Computed values

1. Ruddlesden-Popper Sr2TiO4 in I4/mmm, -1% biaxial strain in the (110) plane: rigid-ion Morse (force field) energy relative to the unstrained cell 2.319 meV/atom, mean in-plane stress, positive in tension -2.736 GPa
2. hexagonal LuGaO3 in P6_3/mmc, on the lattice of LuAlO3: RPBE computed band gap 2.80 eV
3. tetragonal vanadium dioxide in I4/mmm, no spin: PBE density of states within about 0.4 eV of the Fermi level 0.685 states/eV per atom
4. 1T-NiTe2 in P-3m1, -1.5% biaxial strain in the (10-10) plane: PBE+D3(BJ) volume 21.4 Å³ per atom [measured: unstrained NiTe2 (P-3m1): volume = 22.94 Å³/atom (diffraction)]
5. Pt3NiSi4 in Pmc21: r2SCAN+rVV10 (remark: doubtful: it includes the strain energy of another functional's geometry) energy of formation -0.64 eV per atom
6. monoclinic Ag3In4Bi in Pm: r2SCAN density of states within about 0.2 eV of the Fermi level 0.342 states/eV per atom
7. ScInN2 in R-3m, -1.6% biaxial strain in the (0001) plane: PBE computed band gap 1.76 eV
8. trigonal In2CS in P3m1, +2% biaxial strain in the (0001) plane, other dimensions held: MACE-MPA-0 (machine-learned potential) energy relative to the unstrained cell 6.064 meV/atom, mean in-plane stress, positive in tension 2.188 GPa